DFT results

Within DFT (LDA), W(Nb)⁰ in cubic WNb3C4 [Pm-3m] (32-atom simulation cell) is found to have an average DOS within approximately ±0.4 eV of the Fermi level of 0.409 states/eV per atom. Within DFT-PBE, cubic Ag3Li [Fm-3m] is found to have an average DOS within approximately ±0.4 eV of the Fermi level of 0.284 states/eV per atom and a highest Γ-point phonon frequency of the simulation cell of 289.7 1/cm. Within DFT (LDA), a freestanding sheet of 3R-MoS2 [R3m] (2 ML) (remark: doubtful) is found to have an ionization energy of 5.55 eV. When MoS2 (2H monolayer, P63/mmc) is measured, the ionisation energy is 6.02 eV (monolayer, UPS). B(Si) (3-fold site) in rhombohedral Si2CGe [R3m] (substitution level 1/14) was studied in DFT-PBE (remark: doubtful), where its substitution energy E_sub equals 0.95 eV.